Simulation summary

When AgPt3Au2 (C2) ((001) in-plane biaxial strain of -0.8%) is calculated with DFT-PBEsol, the average volume per atom is 15.8 Å³/atom. We ran DFT-PBEsol on In3Al4P3As4 (R3m) (under uniaxial strain of +0.8% in the [0001] direction) and found that its average volume per atom is 24.0 Å³/atom. We ran MACE-MPA-0 (machine-learned potential) on HgCdSTe (R3m) and found that its average volume per atom is 31.6 Å³/atom. We ran PET-OMat-S (machine-learned potential) on Hf2MoWFe8 (P3m1) and found that its average volume per atom is 13.0 Å³/atom. When SrH2 (Fm-3m) is calculated with SevenNet-0 (machine-learned potential), the average volume per atom is 16.7 Å³/atom. Measurements on SrH2 (Pnma) find a volume of 14.93 Å³/atom (293 K, diffraction). When CdSnSbBi (R3m) ((0001) in-plane biaxial strain of +0.75%) is calculated with PET-OMat-S (machine-learned potential), the average volume per atom is 38.5 Å³/atom. We ran DFT-PBE on GaInN2 (R-3m) and found that its average volume per atom is 11.5 Å³/atom. We ran DFT (LDA) on HfTiN2 (P-6m2) and found that its average volume per atom is 10.1 Å³/atom. We ran DFT-PBE on orthorhombic PtGe and found that its average volume per atom is 16.8 Å³/atom. When it is measured, the volume is 16.08 Å³/atom (diffraction). We ran RPBE on Pb7S4Se3 (R3m) and found that its average volume per atom is 29.4 Å³/atom. When InScN2 (Pna21) (-1.2% uniaxial strain along [100]) is calculated with PET-OMAD-S (machine-learned potential), the average volume per atom is 14.7 Å³/atom. We ran DFT-PBE on LiScF4 (R-3m) (under 6 GPa) and found that its average volume per atom is 10.6 Å³/atom. We ran DFT-PBEsol on MgCdAlGa3O8 (R3m) and found that its average volume per atom is 10.8 Å³/atom. When TiAl2 (Cmmm) (+1.2% uniaxial strain along [100]) is calculated with PET-OMat-S (machine-learned potential), the average volume per atom is 16.0 Å³/atom. Experimentally, unstrained TiAl2 (Cmmm) has a volume of 16.09 Å³/atom (diffraction). When VNiSi (F-43m) is calculated with DFT-PBE, the average volume per atom is 13.7 Å³/atom. We ran DFT-PBEsol on GeSi7C7Sn (P3m1) (under uniaxial strain of +1% in the [0001] direction) and found that its average volume per atom is 12.0 Å³/atom. We ran PET-OMat-S (machine-learned potential) on Cd5S3Se2 (R3m) and found that its average volume per atom is 27.6 Å³/atom. We ran PET-OMat-S (machine-learned potential) on Ag5Pb2O6 (P-31m) and found that its average volume per atom is 15.8 Å³/atom. In experiments on it, the volume is 15.03 Å³/atom (diffraction). When CoPd2Fe (Cm) is calculated with MACE-MPA-0 (machine-learned potential), the average volume per atom is 13.8 Å³/atom. We ran PET-MAD-S 1.6 (machine-learned potential) on Tl2PbSnI6 (P4/mmm) and found that its average volume per atom is 47.9 Å³/atom. When B4N3P (P3m1) is calculated with DFT-PBEsol, the average volume per atom is 7.1 Å³/atom. We ran DFT-PBEsol on NaCoF4 (Cmmm) (-1% biaxial strain in the (001) plane) and found that its average volume per atom is 12.6 Å³/atom. When WVCN (I-4m2) is calculated with PET-OMat-S (machine-learned potential), the average volume per atom is 9.7 Å³/atom. We ran DFT (LDA) on Ag2ZnGeS4 (I-4) ((001) in-plane biaxial strain of +0.75%) and found that its average volume per atom is 20.2 Å³/atom.